Computed values

formula & space group & system & theory & remark & result & experiment \\
\hline
calcium peroxide (CaO$_{2}$) & Cmcm, orthorhombic & - & RPA@r2SCAN & doubtful: it includes the strain energy of another functional's geometry & enthalpy of formation -2.13 eV atom⁻¹ & CaO2 (I4/mmm): formation enthalpy -654.82 kJ/mol (298 K) \\
calcium ferrite-type strontium indate & - & uniaxially strained by -1.2% along [001] & DFT-r2SCAN & - & low-frequency dielectric constant 13.3 & unstrained SrIn2O4 (Pnma): static permittivity 11.2 (polycrystal, infrared reflectivity) \\
ordered Mg$_{0.2}$Zn$_{0.8}$Se$_{0.4}$Te$_{0.6}$ & I-4m2, tetragonal & uniaxially strained by -1.2% along [001] & DFT-HSE06 & - & theoretical band gap 2.12 eV & - \\
SrCdSn2O6 & R3 & - & DFT-r2SCAN & - & lowest zone-centre optic mode frequency (negative when imaginary) 91.73 1/cm; average high-frequency dielectric constant 4.278; direction-averaged n(0) 2.068; refractive index difference n$_{e}$ − n$_{o}$ -0.037 & - \\
GeSi$_{5}$C$_{5}$Sn & P3m1, trigonal & biaxial ε$_{∥}$ = -0.8%, (0001) plane & DFT-PBEsol & - & volume per atom 12.4 A^3/atom & - \\
TiV$_{2}$CN$_{2}$ & I4mm, tetragonal & - & r2SCAN+SOC & - & volume per atom 9.0 A^3/atom & - \\
barium lead fluoride BaPb$_{2}$F$_{6}$ & Immm, orthorhombic & - & DFT-r2SCAN & - & electron effective mass m* 0.80 m0 & - \\
HgAl4Sb4S & R3m & - & DFT-r2SCAN & - & volume per atom 28.8 A^3/atom & - \\
TiBiS2 & P-6m2 & on the lattice of TiBiSe2 & DFT-HSE06 & - & density of states within about 0.2 eV of the Fermi energy 0.137 states/eV per atom; near-E$_{F}$ spin polarization 13.63 %; maximum local spin moment 0.820 μ_B & - \\
MgTiZrPd & Cmm2 & - & DFT-HSE06 & - & theoretical band gap 0.00 eV & - \\
MgCd2S2Te & P3m1 & at 6 GPa & DFT-HSE06 & - & lowest zone-centre optic mode frequency (negative when imaginary) 24.07 1/cm & - \\
Sr2BiSb2 & Immm & - & DFT-PBEsol & - & lowest zone-centre optic mode frequency (negative when imaginary) 53.17 1/cm & - \\